{"compound": "O2Si", "space_group": "P1, #1", "method": "LDA", "remark": "doubtful: it includes the strain energy of another functional's geometry", "E_f [eV per atom]": -2.99, "experiment": "O2Si (alpha, P3121): formation enthalpy = -910.94 kJ/mol, or -3.1471 eV/atom (298 K)"}
{"compound": "Mg2Co3In", "space_group": "Cmmm", "method": "HSE06", "remark": "doubtful", "E_f [eV per atom]": -0.05}
{"compound": "GaIn3N6Sc2", "space_group": "P3m1, #156", "method": "r²SCAN", "theoretical smallest valence-to-conduction band gap at the same k-point [eV]": 1.859}
{"compound": "BrCd2ClCs2F4", "space_group": "I4mm, #107", "system": "cell parameters taken from Rb2Cd2F4BrCl", "method": "r²SCAN", "total (electronic + ionic) dielectric constant": 5.0}
{"compound": "INaSrTe", "space_group": "R3m, #160", "method": "r²SCAN", "theoretical band gap Eg [eV]": 3.14}
{"compound": "Au2INa3", "space_group": "P4/mmm, #123", "method": "vdW-DF3-opt1", "density of states within about 0.2 eV of the Fermi energy [states/eV per atom]": 0.138}
{"compound": "AgLa2PtZn4", "space_group": "Amm2, #38", "method": "SevenNet-l3i5 (machine-learned potential)", "E_f [eV per atom]": -0.54}
{"compound": "MgCdZnS3", "space_group": "Imm2", "method": "optPBE-vdW", "volume [Å³/atom]": 23.2}
{"compound": "GaO2SY", "space_group": "P4mm, #99", "method": "HSE06", "theoretical smallest valence-to-conduction band gap at the same k-point [eV]": 3.295}
{"compound": "Cu4Sc3Y", "space_group": "P4/mmm, #123", "method": "MS-B86bl", "density of states within about 0.2 eV of the Fermi energy [states/eV per atom]": 0.612}
{"compound": "CGe2Si5", "space_group": "I-42m, #121", "method": "GGA-PBEsol", "E_f [eV per atom]": 0.11}
{"compound": "MnP-type PdSi", "system": "under biaxial strain of -3.6% in the (100) plane, other dimensions fixed", "method": "r²SCAN-L", "density of states within about 0.2 eV of the Fermi energy [states/eV per atom]": 0.273, "strain energy Es [meV/atom]": 46.51, "direction-averaged in-plane stress σip (positive for tension) [GPa]": -14.86}
{"compound": "Ti3Ir", "space_group": "Cmcm", "method": "PET-OMAD-S (machine-learned potential)", "E_f [eV per atom]": -0.57}
{"compound": "InN6Sc2Y3", "space_group": "C2/m, #12", "method": "r²SCAN+D3(BJ)-ATM", "remark": "doubtful", "total (electronic + ionic) dielectric constant": 176.3}
{"compound": "NiCuPb2", "space_group": "P-3m1", "system": "on the lattice of NiCuSb2", "method": "PET-OMat-S (machine-learned potential)", "remark": "without LO-TO splitting", "top zone-centre optical mode [cm^-1]": 224}
{"compound": "SbYZn6", "space_group": "P4/mmm, #123", "method": "HISS", "volume [Å³/atom]": 19.3}
{"compound": "CuFe2Pd4Pt", "space_group": "Cmmm, #65", "method": "HSE06", "remark": "without LO-TO splitting", "top zone-centre optical mode [cm^-1]": 237}
{"compound": "Hf2ZrTiN4", "space_group": "P4mm", "method": "PET-OMat-S (machine-learned potential)", "C44 [GPa]": 107.3, "Voigt-Reuss-Hill Poisson ratio ν_VRH": 0.264, "longitudinal wave speed cL in a polycrystal [km/s]": 6.559, "speed of sound (shear waves, polycrystal) [km/s]": 3.715, "θD from the mean sound velocity [K]": 546.8}
{"compound": "MgO2", "space_group": "Pa-3", "system": "-3% biaxial strain in the (001) plane", "method": "HSE06", "theoretical band gap Eg [eV]": 6.62, "experiment": "MgO2 (Pa-3): optical gap = 4.41 eV (nanostructure, UV-Vis absorption)"}
{"compound": "Ca2GaO6Pt", "space_group": "R-3, #148", "method": "GGA-PBEsol", "density of states within about 0.4 eV of the Fermi energy [states/eV per atom]": 0.459, "isotropic shear modulus μ (Hill approximation) [GPa]": 41.24, "VRH-averaged elastic modulus E [GPa]": 114.6, "maximum phonon frequency at Γ (simulation cell) [cm^-1]": 721.2, "Voigt-Reuss-Hill Poisson ratio ν_VRH": 0.389, "longitudinal wave speed cL in a polycrystal [km/s]": 5.892}
{"compound": "Ti4ZnInC2", "space_group": "P-6m2", "method": "SOGGA", "volume [Å³/atom]": 14.0}
{"compound": "HfO4Zr", "space_group": "I-4m2, #119", "system": "pressure: 2.5 GPa", "method": "HSE06+BSE", "electron–hole binding energy of the lowest direct excitonic state [eV]": 0.584, "energy of the first bright exciton [eV]": 5.143, "real part of the complex refractive index at 589 nm with excitonic effects": 2.140}
{"compound": "BaSi2", "space_group": "P6_3/mmc, #194", "system": "cell parameters taken from SrSi2", "method": "HSE06", "theoretical band gap Eg [eV]": 0.00, "experiment": "unstrained BaSi2 (phase not stated): band gap = 1.3 eV (approximate value)"}
{"compound": "GaI5Na4", "space_group": "I4/m, #87", "method": "r²SCAN", "harmonic mean of the directional hole effective masses [m0]": 0.557}